Calculated properties

HfGeO$_4$ (P$\bar{4}$2$_1$m, No. 113) was studied in MACE-MPA-0+D3(BJ) (machine-learned potential), where its shear modulus (Hill average) equals 101.6 GPa, its Young's modulus (Hill average) equals 260.4 GPa, its elastic constant C11 equals 250.7 GPa, its elastic constant C12 equals 170.3 GPa, its elastic constant C13 equals 137.4 GPa and its elastic constant C33 equals 419.9 GPa.
Within PBE, Ni$_4$MnCu$_3$ (I4/mmm, No. 139) (biaxially strained by +1% in the (001) plane) is found to have a volume of 12 Å³/atom.
ordered ScIn$_{0.5}$Al$_{0.5}$O$_3$ (R3, No. 146) (biaxially strained by -1% in the (0001) plane) was studied in PBE, where its strain normal to the (0001) plane equals 0.828 %.
Measurements on unstrained AlAs (zinc blende, F-43m) find a band gap of 2.15 eV (300 K, indirect). wurtzite AlAs (P63mc) (-1% biaxial strain in the (10-10) plane) was studied in AM05, where its calculated band gap equals 1.7 eV.
Within MEAM (force field), B2 CoFe (Pm-3m) (+2% biaxial strain in the (001) plane, other dimensions held) (remark: without LO-TO splitting) is found to have a highest zone-center phonon of 266 cm-1.
Al$_{12}$P$_6$BiSb$_4$As (Cm, No. 8) was studied in PBEsol, where its hole mass (harmonic mean over directions) equals 0.224 m_e.
ordered Hg$_{0.25}$Zn$_{0.75}$S (P3m1, No. 156) (biaxially strained by +1% in the (10$\bar{1}$0) plane) was studied in PBEsol, where its energy relative to the unstrained cell equals 1.425 meV/atom and its mean in-plane stress, positive in tension equals 1.210 GPa.
Within PBEsol, Fe$_2$Mn (P$\bar{3}$m1, No. 164) (remark: not the ground state) is found to have a density of 9.104 g/cm³, a mean distance to the nearest neighbour of 2.423 Å, a lattice constant a of 2.426 Å, a lattice constant c of 5.963 Å and a mean distance from the Mn site to its 12 nearest neighbours of 2.425 Å.
Re$_2$Pt$_2$SnSb (R3m, No. 160) (at the lattice parameters of Mn$_2$Pt$_2$SnSb) was studied in PBEsol, where its magnetic moment equals 0.3 μB/atom.
Gd2Zn17 (R-3m) was studied in SevenNet-0 (machine-learned potential), where its formation energy equals -0.3 eV/atom.
As measured, SnSO4 (Pnma) has a volume of 13.87 Å³/atom (diffraction). Within PBEsol, SnSO$_4$ (Pnma, No. 62) is found to have a volume of 14 Å³/atom.
ZrPtS2Se2 (P2/m) was studied in PBE+D3(BJ), where its volume equals 21 Å³/atom.
Within EAM (force field), CoPt$_2$Fe (I$\bar{4}$m2, No. 119) is found to have an elastic constant C44 of 92.00 GPa, a Poisson's ratio (Hill average) of 0.384, a longitudinal speed of sound in a polycrystal of 4.338 km/s, a transverse speed of sound in a polycrystal of 1.883 km/s and an elastic Debye temperature of 270.5 K.
Within PBEsol, RhPt (P4/mmm, No. 123) (biaxially strained by +1.6% in the (110) plane) is found to have a lattice constant a of 2.721 Å, a lattice constant c of 3.904 Å, a density of 17.13 g/cm³, a mean distance to the nearest neighbour of 2.718 Å, a shortest distance from Rh to its first shell of neighbours of 2.718 Å and a longest distance from Rh to its first shell of neighbours of 2.763 Å.
ordered In$_{0.5}$Al$_{0.5}$N (P3m1, No. 156) was studied in PBEsol, where its volume equals 13 Å³/atom.
ordered MoS$_{0.5}$Se$_{1.5}$ (Imm2, No. 44) (biaxially strained by -1% in the (010) plane) was studied in r2SCAN+D3(BJ), where its electron effective mass equals 0.58 m_e.